trigonal ordered AlP0.5Sb0.5 (space group No. 156), P = 3 GPa
functional: DFT-r2SCAN
calculated VBM–CBM gap: 0.8 eV

cotunnite HfO2, -2.25% (100) biaxial strain, out-of-plane dimension fixed
functional: DFT (LDA)
calculated VBM–CBM gap: 3.1 eV
observed: unstrained HfO2 (phase not stated): band gap = 5.8 eV (approximate)

ordered W0.5Mo0.5Se2, nanosheet
functional: DFT-r2SCAN
calculated VBM–CBM gap: 1.6 eV

FeSi-type RuSi, -0.75% isotropic strain within the (001) plane
functional: PBE0
remark: doubtful: the step to a band edge, which was taken from another method's bands, may not hold here
calculated VBM–CBM gap: 1.4 eV
observed: unstrained RuSi (P213): band gap = 0.31 eV (activated resistivity)

tetragonal Ba3Y2S6 (space group No. 139)
functional: DFT-PBE
calculated VBM–CBM gap: 1.7 eV

orthorhombic ordered PtGe0.5Si0.5 (space group No. 26), +1.5% isotropic strain within the (001) plane
functional: DFT-PBE
calculated VBM–CBM gap: 0.0 eV

rhombohedral MgIn2TiS6 (space group No. 146)
functional: DFT-PBEsol
calculated VBM–CBM gap: 0.9 eV

BaTiO3 (space group Amm2)
functional: GW (G0W0@LDA)
calculated VBM–CBM gap: 4.1 eV
observed: BaTiO3 (P4mm): band gap = 3.2 eV

trigonal PbCd5Se6 (space group No. 156), -1.2% isotropic strain within the (0001) plane
functional: HSE06@PBE
calculated VBM–CBM gap: 1.5 eV

Sr2GaTaN4 (space group P4mm)
functional: DFT-PBEsol
calculated VBM–CBM gap: 0.8 eV

spinel Si3N4
functional: HSE06@PBE
calculated VBM–CBM gap: 4.7 eV
observed: band gap = 5.05 eV

Sn2GeCdO4, nanosheet
functional: DFT-r2SCAN
calculated VBM–CBM gap: 1.6 eV

hexagonal Ta3C2Si (space group No. 194), -1.5% (0001) biaxial strain, out-of-plane dimension fixed
functional: DFT-r2SCAN
calculated VBM–CBM gap: 0.0 eV

HfZrSi2O8 (space group I-4m2)
functional: HSE06@PBE
calculated VBM–CBM gap: 6.8 eV

tetragonal rutile SnO2
functional: GW (G0W0@PBE)
calculated VBM–CBM gap: 2.5 eV
observed: band gap = 3.6 eV (bulk)

rhombohedral PtRu3 (space group No. 166), [1-100] axis strained uniaxially by -4.5%
functional: DFT-PBEsol
calculated VBM–CBM gap: 0.0 eV

monoclinic GeSi2 (space group No. 8), [100] axis strained uniaxially by +2%
functional: DFT (LDA)
calculated VBM–CBM gap: 0.3 eV

Al7Ga2P3As6 (space group Cm), -1.5% uniaxial strain along [100]
functional: PBE+D3(BJ)
calculated VBM–CBM gap: 1.3 eV

AuAg2CuIn12 (space group Pmm2), -1.6% biaxial strain in the (100) plane
functional: DFT-r2SCAN
calculated VBM–CBM gap: 0.0 eV

rhombohedral ordered KCl0.5Br0.5 (space group No. 166), in the unit cell of Tl2ClBr
functional: HSE06@PBE
calculated VBM–CBM gap: 5.7 eV

tetragonal CuInSn (space group No. 107), P = 2 GPa
functional: WC
calculated VBM–CBM gap: 0.0 eV

rhombohedral AlBN2 (space group No. 160), P = 2.5 GPa
functional: GW (G0W0@PBE)
calculated VBM–CBM gap: 4.6 eV

trigonal ordered CdCl1.5Br0.5 (space group No. 156)
functional: PBE+D4
calculated VBM–CBM gap: 2.9 eV

Zr2SiGeO8 (space group Pmmm), -1.5% biaxial strain in the (010) plane
functional: RPBE
calculated VBM–CBM gap: 1.6 eV

wurtzite CdSe (space group No. 186), +1% axial strain along [0001] at fixed cross-section
functional: DFT (LDA)
calculated VBM–CBM gap: 0.4 eV
observed: unstrained CdSe (P63mc): band gap = 1.7 eV (300 K)

monoclinic MgZrTa2O8 (space group No. 8), +3% (001) biaxial strain, out-of-plane dimension fixed
functional: DFT-PBE
calculated VBM–CBM gap: 3.1 eV

trigonal HfSTe (space group No. 156)
functional: PBE+D3(BJ)
calculated VBM–CBM gap: 0.0 eV

tetragonal V3NbC4 (space group No. 123), in the unit cell of Ta3NbC4
functional: rev-vdW-DF2
calculated VBM–CBM gap: 0.0 eV

TaCl2I2 (space group Immm)
functional: PBE0@PBE
calculated VBM–CBM gap: 2.6 eV

orthorhombic ZnAl2O4 (space group No. 62)
functional: DFT-PBE
calculated VBM–CBM gap: 3.2 eV

Li2O (space group Fm-3m)
functional: HSE06@PBE
calculated VBM–CBM gap: 6.6 eV
observed: optical gap = 6.6 eV (optical absorption)

orthorhombic InAlO3 (space group No. 74)
functional: HSE06@PBE
calculated VBM–CBM gap: 3.2 eV